Calculated properties

| formula | symmetry | system | functional | remark | result | measured |
|---|---|---|---|---|---|---|
| MgI2 | - | sheet | HSE06@PBE | - | calculated smallest direct gap 5.089 eV | - |
| S1 Te1 W1 | R3m | - | r²SCAN+rVV10 | - | calculated band gap 0.76 eV | - |
| CdTeMoO6 | - | sheet, -1.5% uniaxial strain in its plane, at right angles to a shortest lattice vector | PBE0@PBE | - | calculated band gap 5.35 eV | - |
| In4AlP5 | R3m | on the lattice of In4AlAs5 | DFT-PBEsol | - | calculated smallest direct gap 0.308 eV | Al0.2In0.8P (P63mc): band gap 1.8 eV (nanostructure, 300 K, broad cathodoluminescence peak assigned to the shell) |
| ordered Ga₀.₅Al₀.₅P | P3m1 | ε_[112̄0] = +1.5%, uniaxial | PBE+D3 | - | hole mass (harmonic mean over directions) 0.313 m_e; energy relative to the unstrained cell 1.818 meV/atom; uniaxial stress, positive in tension 1.861 GPa | - |
| ordered Hf₀.₅Ti₀.₅O₂ | Pmmm | (001)-plane biaxial strain: -1% | DFT-r2SCAN | - | longest distance from Ti to its first shell of neighbours 2.048 Å; strain normal to the (001) plane 0.382 % | - |
| Ag1 Al3 Cu2 | P2/m | shear strain of +2.25% between the [100] and [010] directions | PET-OMat-S (machine-learned potential) | - | energy relative to the unstrained cell 0.833 meV/atom; shear stress 0.826 GPa | - |
| InGa4N5 | R3m | - | DFT-PBEsol | - | energy of formation -0.45 eV/atom | - |
| Ca2ZrTiO6 | P4mm | - | SevenNet-0 (machine-learned potential) | doubtful: it relaxed to a cell whose proportions differ from the given one's by over 8% | lowest optical phonon at the zone centre (negative if imaginary) 89.85 cm⁻¹ | - |
| RbV3F10 | Pmma | - | DFT-r2SCAN | - | net moment 0.00 μB/atom | - |
| C3 Hf1 Si3 Sn1 | Cm | - | DFT-PBEsol | - | density 6.303 g/cm³; mean distance to the nearest neighbour 1.969 Å; lattice constant a 14.31 Å; lattice constant b 3.079 Å; lattice constant c 5.324 Å; β of the conventional cell 110.3 ° | - |
| cadmium metasilicate | C2/m | -4.5% biaxial strain parallel to (100), zero out-of-plane strain | DFT-PBE | doubtful | hole mass (harmonic mean over directions) 1.824 m_e; energy relative to the unstrained cell 61.59 meV/atom | - |
| Ta2ZrCN2 | Pm | - | MACE-MPA-0 (machine-learned potential) | - | energy of formation -0.86 eV/atom | - |
| Mg3ZnSe4 | P-43m | on the lattice of ZnCd3Se4 | DFT-PBEsol | - | calculated band gap 1.88 eV | - |
| diiron silicide | P6₃/mmc | at a pressure of 3 GPa | DFT-PBEsol | - | net moment 1.03 μB/atom | - |
| Mg1 Pt1 Y1 | P6̄2m | - | DFT-PBEsol | - | volume 20.7 Å³/atom | - |
| Ag3 Co3 Sn2 | R3m | spin-restricted | WC | doubtful: it includes the strain energy of another functional's geometry | energy relative to the ferromagnetic start 121.0 meV per Co atom | - |
| cassiterite (tin(IV) oxide) | - | ε_[001] = +0.75%, uniaxial | revPBE | - | volume 13.2 Å³/atom | unstrained SnO2 (P42/mnm): volume 11.92 Å³/atom (diffraction) |
| ordered Hf₀.₂₅Ti₀.₇₅Si | Pm | ε_[001] = +1.2%, uniaxial | DFT-r2SCAN | - | density of states within about 0.2 eV of the Fermi level 0.261 states/eV per atom | - |
| WMo3S8 | Imm2 | +0.75% uniaxial strain along [100] | PET-OMat-S+D3(BJ) (machine-learned potential) | - | volume 17.6 Å³/atom | - |
| manganese monotelluride | P6₃/mmc | (112̄0)-plane biaxial strain: +1.5% | DFT-HSE06 | - | largest spin moment on one atom 4.336 μB | unstrained MnTe (NiAs type, P63/mmc): ordered moment 5 μB (for Mn) |
| Ca1 O2 S1 Zr1 | P4/mmm | - | DFT-PBE | - | elastic constant C33 158.4 GPa; elastic constant C44 33.83 GPa; Poisson's ratio (Hill average) 0.267; longitudinal speed of sound in a polycrystal 7.258 km/s; transverse speed of sound in a polycrystal 4.093 km/s; elastic Debye temperature 521.0 K | - |
| ordered Cs₀.₅Na₀.₅F | R3̄m | - | DFT-PBE | - | lattice constant a 3.806 Å; lattice constant c 19.23 Å; density 4.003 g/cm³; mean distance to the nearest neighbour 2.631 Å; shortest distance from Cs to its first shell of neighbours 2.944 Å; longest distance from Cs to its first shell of neighbours 2.944 Å | - |
| Co2 Ni1 Ru1 | P4/mmm | - | DFT-PBE | - | density 9.872 g/cm³; mean distance to the nearest neighbour 2.543 Å; lattice constant a 3.612 Å; lattice constant c 3.580 Å; mean distance from the Ru site to its 12 nearest neighbours 2.546 Å | - |
| monoclinic zirconium(IV) oxide | - | - | DFT-PBEsol | - | calculated smallest direct gap 3.620 eV | smallest direct gap 5.3 eV (monoclinic, electron energy loss spectroscopy) |
| Ge1 S1 Se1 Sn1 | Pm | (001)-plane biaxial strain: -1.5% | HSE06@PBE | - | calculated band gap 0.77 eV | - |
| Hf1 Ni2 Sb2 Sr1 | R3m | - | MACE-MPA-0 (machine-learned potential) | - | energy of formation -0.66 eV/atom | - |
| Co1 Ni2 Si6 | Immm | ε_[010] = +2%, uniaxial | GFN1-xTB (tight binding) | - | volume 14.4 Å³/atom | - |
| Au1 Cu2 Sn1 | Amm2 | - | MACE-MPA-0 (machine-learned potential) | - | volume 16.5 Å³/atom | - |
| Co2 Fe1 Pd1 | P4mm | (110)-plane biaxial strain: +1.2% | DFT-PBEsol | - | calculated band gap 0.00 eV | - |
| Ge2 Hf1 Ir1 Si2 | C2 | at a pressure of 5 GPa | DFT-PBEsol | - | volume 14.9 Å³/atom | - |
| Cu2 Fe1 Ge1 S4 | Fmm2 | shear strain of +4.5% between the [010] and [001] directions | DFT-PBE | - | mean distance to the nearest neighbour 2.288 Å; shortest distance from Fe to its first shell of neighbours 2.284 Å; longest distance from Fe to its first shell of neighbours 2.312 Å | - |